DFT results

cubic Nb₆GaBi [No. 200] / r²SCAN (remark: doubtful: the average over energy may be far from the value at the Fermi level itself, and can even change the other way) / N(E) within ~0.2 eV of EF: 1.329 states/eV per atom
tetragonal Gd₄BiSbN₄ [No. 123], fixed Gd₄BiSbO₄ cell / MACE-MPA-0 (machine-learned potential) / compression modulus: 55 GPa
Bi2WO6 [Aea2], -1% biaxial strain in the (100) plane / AM05 / calculated band gap: 2.3 eV
tetragonal CsBaP [No. 129] / LDA (remark: without LO-TO splitting) / maximum zone-center phonon frequency (no LO-TO splitting): 214 1/cm
AuS2TaO7 [Cmcm], on the lattice of AgS2TaO7 / GW (G0W0 from PBE) / calculated minimum direct band gap: 3.185 eV / 50th-percentile optical transition energy: 9.422 eV
cubic TiIn₇ [No. 225] / r²SCAN / mass density: 7.510 g/cm3 / mean NN distance: 3.217 Å / a-axis length: 9.098 Å / mean distance d_avg of the 12 nearest atoms from the In site: 3.217 Å
cubic TiMnRhGe [No. 216] / PET-OMat-S+D3(BJ) (machine-learned potential) / Voigt–Reuss–Hill shear modulus: 116.0 GPa / polycrystalline Young's modulus (Hill): 295.2 GPa / c11: 374.4 GPa / c12: 137.6 GPa / c44: 114.4 GPa / isotropic Poisson ratio (VRH): 0.273
hexagonal LaCuGe [No. 187], ε_biax = -0.75% in the (0001) plane / MACE-MPA-0 (machine-learned potential) / volume: 22 Å^3/atom
triclinic C₁₄H₁₈Br₂At₂N₂ [No. 2], under 3 GPa / r²SCAN / longest C–X distance (X = first-shell neighbor): 1.482 Å / change in cell volume: -20.53 %
rhombohedral Cd₆HgSe₇ [No. 160] / PET-OMAD-S+D3(BJ) (machine-learned potential) (remark: without LO-TO splitting) / maximum zone-center phonon frequency (no LO-TO splitting): 202 1/cm
monoclinic Cs₃Tl₂GaO₆ [No. 12], under biaxial strain of +1.5% in the (010) plane, other dimensions fixed / GGA-PBEsol / calculated band gap: 1.1 eV
Ti5Rh3 [P4/mmm] / r²SCAN / volume: 15 Å^3/atom
tetragonal MgGeS₂ [No. 123] / r²SCAN+rVV10 / volume: 18 Å^3/atom
monoclinic CdMnS₂ [No. 8], ε_biax = -0.5% in the (100) plane / GGA-PBEsol / longest Cd–X distance (X = first-shell neighbor): 2.520 Å / perpendicular strain ε⊥ along the (100) normal: 0.494 %
orthorhombic CuPbMg₂O₄ [No. 25], fixed CdPbMg₂O₄ cell / HSE / largest local spin magnetic moment μ_spin: 0.702 μB
trigonal In₃Al₃P₄As₂ [No. 156] / PET-OMat-S (machine-learned potential) / Voigt–Reuss–Hill shear modulus: 35.10 GPa / polycrystalline Young's modulus (Hill): 89.11 GPa / c11: 116.0 GPa / c12: 41.14 GPa / c13: 33.76 GPa / c33: 130.4 GPa
rock-salt YSe, under 1.5 GPa / rSCAN / volume: 23 Å^3/atom; vs measured: YSe (Fm-3m) at ambient pressure: volume = 23.19 Å³/atom (diffraction)
monoclinic LiNaBi₂Te₄ [No. 10] / HSE / calculated band gap: 1.6 eV
AlGa3S4I4 [Cm] / DSH / calculated minimum direct band gap: 3.044 eV
anatase (TiO₂), shear strain of +3.38% between the [001] and [100] directions / HSE / mean NN distance: 1.928 Å / shortest Ti nearest-neighbour distance: 1.927 Å / longest Ti–X distance (X = first-shell neighbor): 1.981 Å
NbS3-I [P-1], +3% shear strain between [100] and [010] / GFN1-xTB (tight binding) (remark: doubtful) / strain energy: 1.271 meV/atom / shearing stress (τ): 0.832 GPa
trigonal Ni₈AuAgSn₂ [No. 156] / MACE-MPA-0 (machine-learned potential) (remark: without LO-TO splitting) / maximum zone-center phonon frequency (no LO-TO splitting): 209 1/cm
tetragonal Ba₂FeTaO₆ [No. 123], 33% unlike-species pairs, P4/mmm ordering / PBEsol+DMFT / max. long-lived d moment (PM state): 4.646 μB / max. instantaneous d moment: 4.681 μB
hexagonal Zr₆SnBi₂ [No. 189] / AM05 / calculated band gap: 0.0 eV
rhombohedral InB₄NP₄ [No. 160], fixed GaB₄NP₄ cell / r²SCAN / N(E) within ~0.2 eV of EF: 0.222 states/eV per atom
orthorhombic In₂B₃N₄As [No. 44], ε_biax = +3% in the (001) plane / r²SCAN+D3(BJ) / a-axis length: 2.778 Å / b-axis length: 3.018 Å / lattice parameter c: 28.50 Å / mass density: 5.462 g/cm3 / mean NN distance: 1.773 Å / shortest In nearest-neighbour distance: 2.081 Å
InAl5Sb6 [Pm], +1% biaxial strain in the (001) plane / GGA-PBEsol / a-axis length: 7.698 Å / b-axis length: 4.450 Å / lattice parameter c: 10.71 Å / mass density: 4.437 g/cm3 / mean NN distance: 2.683 Å / shortest Sb nearest-neighbour distance: 2.661 Å
hexagonal Mo₄HfSiN₂ [No. 187] / r²SCAN+rVV10 / volume: 14 Å^3/atom
tetragonal AgCu₂SbS₄ [No. 121] / N12 / volume: 20 Å^3/atom
monoclinic BaCa₂Ag₃O₆ [No. 12], fixed BaSr₂Ag₃O₆ cell / GGA-PBEsol / N(E) within ~0.4 eV of EF: 0.177 states/eV per atom
orthorhombic RuRhCo₆ [No. 25], ε_biax = +1% in the (001) plane / PET-OMat-S (machine-learned potential) / volume: 12 Å^3/atom
rhombohedral Ta₇Ni₆ [No. 166] / MACE-MPA-0 (machine-learned potential) / Voigt–Reuss–Hill shear modulus: 80.42 GPa / polycrystalline Young's modulus (Hill): 214.7 GPa / c11: 335.2 GPa / c12: 161.3 GPa / c13: 151.8 GPa / c33: 345.8 GPa